Computed values

GGA-PBE predicts that MnFe4Pd2Ni3 in P4mm (+0.75% uniaxial strain along [100]) has a volume of 12.6 Å³/atom. GGA-PBEsol gives MoB in I41/amd a lattice constant a of 3.104 Å, a lattice constant c of 16.90 Å, a density of 8.711 g/cm³, a mean distance to the nearest neighbour of 2.084 Å, a shortest distance from Mo to its first shell of neighbours of 2.303 Å and a longest distance from Mo to its first shell of neighbours of 2.493 Å. When it is measured, a = 3.11 Å (MoB type) and the density is 8.8 g/cm³ (α). r²SCAN predicts that monocalcium silicate in Pm-3m (with the lattice vectors of PbSiO3) has a calculated band gap of 3.06 eV. CHGNet 0.3.0+D3(BJ) (machine-learned potential) gives Al4As3Sb in P-43m (uniaxial strain ε = -3% along [001]) a volume of 23.8 Å³/atom. PET-OMAD-S (machine-learned potential) gives Cs2GeI6Pb in P4/mmm a volume of 44.5 Å³/atom. vdW-DF-cx predicts that As4GaIn3 in P-43m (uniaxial strain ε = -0.8% along [111]) has a volume of 27.6 Å³/atom. HSE06@PBE predicts that Pb2MoO5 in C2/m has a calculated band gap of 3.94 eV. In the lab, it shows a band gap of 4.25 eV (single crystal, optical absorption edge). GGA-PBE gives O2Sc2Se in I4/mmm (under an applied pressure of 15 GPa) a volume of 13.3 Å³/atom. MACE-MPA-0 (machine-learned potential) predicts that SrPd2Ga2 in I4/mmm has a lowest optical phonon at the zone centre (negative if imaginary) of 64.92 cm⁻¹. GGA-PBE gives NiFe in R-3m (+2% uniaxial strain along [11-20]) a density of states within about 0.2 eV of the Fermi level of 0.907 states/eV per atom, a mean Fermi velocity of 3.421 10⁵ m/s, a spin polarisation near the Fermi level of -48.36 % and a largest spin moment on one atom of 2.409 μB. Experiment gives unstrained Fe0.5Ni0.5 (alloy, Fm-3m) an ordered moment of 2.54 μB (single crystal, for Fe, 300 K, disordered, neutron scattering). r²SCAN gives NbO4V in Cmmm (under an applied pressure of 10 GPa) a density of states within about 0.2 eV of the Fermi level of 0.389 states/eV per atom, a spin polarisation near the Fermi level of 92.05 % and a largest spin moment on one atom of 1.721 μB. MACE-MPA-0 (machine-learned potential) predicts that Y2AgGa in P4/mmm (at 6 GPa) has a volume of 21.9 Å³/atom. MACE-MPA-0 (machine-learned potential) gives MgTe4Zn3 in Pmm2 a formation energy of -0.59 eV/atom. SevenNet-l3i5 (machine-learned potential) predicts that CaCdGeP2 in P63mc (+1% uniaxial strain along [11-20]) has an energy relative to the unstrained cell of 0.320 meV/atom and a uniaxial stress, positive in tension of 0.444 GPa. GGA-PBE gives TiSnNbSe6 in Cm a density of states within about 0.2 eV of the Fermi level of 0.340 states/eV per atom. GGA-PBE gives Co2Nd6Sn in Immm (remark: 4f levels left out) a calculated gap between filled and empty bands at the mesh's k-points, which can be wider than the band gap (0 if under 0.1 eV) of 0.00 eV.